compound & space group & system & method & remark & result & observed \\
\hline
CsTlP2S6 & Imm2, no. 44 & - & PBEsol & - & effective mass of electrons 0.74 m_0 & - \\
phenacite-type germanium nitride & - & (0001)-oriented surface, 4.7 Å film & HSE06@PBE & - & computed min. direct gap 1.272 eV & - \\
CoCuSn2 & P-3m1, no. 164 & (10-10)-oriented surface, 6.9 Å film & RPBE & doubtful: it includes the strain energy of another functional's geometry & surface energy 1.1 J/m^2 & - \\
ScInO3 & R3c & - & PBEsol & without LO-TO splitting & highest-frequency Γ mode without LO–TO splitting 626 cm^-1 & - \\
PdNiGeSi & Pm & - & PBE & - & density of states N(E) averaged over approximately EF ± 0.4 eV 0.291 states/eV per atom & - \\
Cd2SSe & R3m, no. 160 & neutral sulfur interstitial (S(i)), 28-atom cell, from the pure elements & PBE+D3 & doubtful: it includes the strain energy of another functional's geometry & defect formation enthalpy ΔHf 1.3 eV & - \\
KNaTaNbO6 & Pmmm, no. 47 & - & PBE & doubtful: the cell and its end members may not have kept one structure & energy relative to the composition-weighted average of Na2TaNbO6 and K2TaNbO6 in their P4/m forms 6.057 meV atom⁻¹ & - \\
Pt2Pd2GeSi & Cm, no. 8 & antimony replacing silicon (Sb(Si)) (next to 4 Pd and 4 Pt), 1 in 6 & LDA & - & density of states N(E) averaged over approximately EF ± 0.4 eV 0.289 states/eV per atom & - \\
silica & I41/amd, no. 141 & - & PBE & - & computed min. direct gap 6.842 eV & SiO2 (P42/mnm): optical gap = 8.75 eV (single crystal, 290 K, optical absorption threshold) \\
Hf3TiC4 & R-3m, no. 166 & - & PBEsol & - & density of states N(E) averaged over approximately EF ± 0.4 eV 0.163 states/eV per atom & - \\
HfZrN2Cl2 & - & sheet & PBEsol & - & lattice parameter a 3.572 angstrom; thickness t measured between outermost atomic centres 6.173 angstrom & - \\
Na2BaCdSb2 & Pmc21, no. 26 & - & PBEsol & - & average volume per atom 30 Å³ per atom & - \\
Na6B2Se5S & P1 & - & LDA+SOC & - & effective mass of electrons 1.27 m_0 & - \\
monoclinic lead chromate & - & (001)-oriented surface, 10.4 Å film & PBEsol & doubtful & surface energy 0.2 J/m^2 & - \\
cesium hexaiodostannate & Fm-3m, no. 225 & neutral vacancy on the tin sublattice (V(Sn)), 36-atom cell & PBE & - & average outward breathing displacement of the defect's nearest neighbours -0.019 angstrom; largest displacement magnitude among host-lattice atoms 0.115 angstrom & - \\
mercury telluride & F-43m, no. 216 & (110)-oriented surface, 4.7 Å film & PBE & - & computed min. direct gap 1.288 eV & bulk HgTe (zincblende, F-43m): band gap = 0.0 eV (298 K, zero-gap, direct) \\